TiNb3 in P4/mmm
functional: DFT (r2SCAN)
density of electronic states g(E) within roughly 0.4 eV on either side of the Fermi level: 1.505 states/eV per atom

ScPtPd6 in P4/mmm, V_Pt (q = 0), 32-atom supercell, referenced to the pure elements
functional: DFT-PBEsol
formation enthalpy: 1.48 eV

NbSn2 in I4/mmm, (0 0 1) slab, 18.5 Å slab
functional: hybrid DFT (HSE06)
calculated energy band gap: 0.00 eV
expt.: bulk NbSn2 (Fddd): band gap = 0 eV (a metal, no gap)

Hf2Sn in I4/mmm
functional: PET-OMAD-S (machine-learned potential)
frequency of the lowest Γ-point optical mode (negative values denote imaginary frequencies): 145.3 cm^-1

Ti2TaMo2 in R-3m, Ta_Ti (q = 0), 35-atom supercell, referenced to the pure elements
functional: r2SCAN+rVV10
formation enthalpy: 0.00 eV

VMo in Fd-3m, (3 1 1) slab, 11.0 Å slab
functional: hybrid DFT (HSE06)
calculated energy band gap: 0.00 eV

Hf2TaSe6, Ta_Hf (q = 0) in a sheet, supercell size: 36 atoms
functional: r2SCAN+SOC
WF: 5.11 eV

CaTiIr2Ge in I-4m2, (100) surface, 8.1 Å film
functional: HSE12s
remark: doubtful: it includes the strain energy of another functional's geometry
surface energy γ: 1.48 J/m²

MgZr3Rh4 in R-3m, (11-20) surface, 11.4 Å film
functional: HSE03
density of electronic states g(E) within roughly 0.2 eV on either side of the Fermi level: 0.419 states/eV per atom

SrB2C2 in I4/mcm, (1 0 0) slab, 10.8 Å slab
functional: LAK
calculated minimum direct band gap: 1.808 eV

In3Ga2AlN6 in P2, V_N (q = 0) (next to 2 Ga and 2 In), supercell size: 24 atoms
functional: DD-PBE0
calculated HOMO-LUMO energy gap ΔE_HL: 0.000 eV

ZrCu2Ga in Fm-3m
functional: rev-vdW-DF2
remark: doubtful: it includes the strain energy of another functional's geometry
heat of formation: -0.32 eV/atom

AlB5N6 in P3m1, Si substituting for B (site 3 of 5), 5% Si
functional: MS-B86bl
net spin magnetisation per cell: 1 μB
maximum local spin moment: 0.092 μB

MnRhP in Pnma, (0 1 0) slab, 5.4 Å slab
functional: DFT (r2SCAN)
density of electronic states g(E) within roughly 0.2 eV on either side of the Fermi level: 0.559 states/eV per atom
near-E_F spin polarization: 19.75 %
maximum local spin moment: 4.064 μB

NbWB in Cmcm, (0 0 1) slab, 4.7 Å slab
functional: r2SCAN+SOC
WF: 3.90 eV

Cu2MoCl6 in R3
functional: MS0
magnetic moment: 0.22 μB/atom

orthorhombic MnNiGe in Pnma, (0 1 0) slab, 5.4 Å slab
functional: DFT-PBEsol
density of electronic states g(E) within roughly 0.2 eV on either side of the Fermi level: 0.648 states/eV per atom
near-E_F spin polarization: -27.95 %
maximum local spin moment: 3.636 μB

AgCu2BiF8 in I422
functional: HISS
calculated HOMO-LUMO energy gap ΔE_HL: 4.745 eV
maximum local spin moment: 0.845 μB

Nb5W2 in I4/mmm
functional: hybrid DFT (HSE06)
density of electronic states g(E) within roughly 0.2 eV on either side of the Fermi level: 0.830 states/eV per atom

Cr3Pd2 in I4/mmm, (1 1 0) slab, 7.8 Å slab
functional: DFT (LDA)
remark: doubtful: it includes the strain energy of another functional's geometry
surface energy γ: 2.50 J/m²

Mg2RuFeO6 in R3, Li_i (q = 0), 40-atom supercell, referenced to the pure elements
functional: DFT (r2SCAN)
remark: doubtful: the cells may be in different spin or electronic states, so their differences needn't come from the stated change
formation enthalpy: -3.37 eV

AcFePb2O6 in R3
functional: DFT-PBEsol
maximum local spin moment: 3.833 μB

Na4LiI5 in Immm, (1 0 0) slab, 6.7 Å slab
functional: PET-OMat-S (machine-learned potential)
surface energy γ: 0.20 J/m²

CdHg4S2Se3 in I-4m2, (1 0 0) slab, 6.4 Å slab
functional: DFT-PBEsol
electron affinity: 4.58 eV

Ti2BrI5 in Amm2
functional: rVV10
density of electronic states g(E) within roughly 0.4 eV on either side of the Fermi level: 0.801 states/eV per atom
maximum local spin moment: 0.010 μB

strontium stannate in Imma, Ce_Sr, doped with 25% cerium
functional: DFT-PBEsol
cell parameter a: 5.768 Å
b: 8.135 Å
length of lattice vector c: 5.805 Å
ΔV/V (per-atom volumes): 2.919 %

MnFe2Al in I4/mmm, Ge_Al, sublattice concentration 1/8
functional: DFT (r2SCAN)
remark: doubtful: the moment doesn't fit the electron count, so bands are partly filled on this k-mesh
net spin magnetisation per cell: 2.104 μB
maximum local spin moment: 3.193 μB

Al3In2P2Sb3 in Imm2
functional: PET-OMat-S (machine-learned potential)
v_L (polycrystal): 4.575 km s⁻¹
v_t (polycrystal): 2.568 km s⁻¹
Debye temperature from elastic constants: 279.4 K

TaPt9Ga2 in P4/mmm, Pb_Ga, sublattice concentration 1/8
functional: r2SCAN+SOC
density of electronic states g(E) within roughly 0.4 eV on either side of the Fermi level: 0.383 states/eV per atom

HfZrMoN3 in P63mc, Zr_Mo (q = 0), supercell size: 48 atoms
functional: vdW-DF3-opt2
density of electronic states g(E) within roughly 0.4 eV on either side of the Fermi level: 0.414 states/eV per atom

Ni2Cu3Al2In3 in Cm
functional: mBEEF
density of electronic states g(E) within roughly 0.4 eV on either side of the Fermi level: 0.309 states/eV per atom

HfTiW14 in Cmmm
functional: DFT (r2SCAN)
density of electronic states g(E) within roughly 0.4 eV on either side of the Fermi level: 0.452 states/eV per atom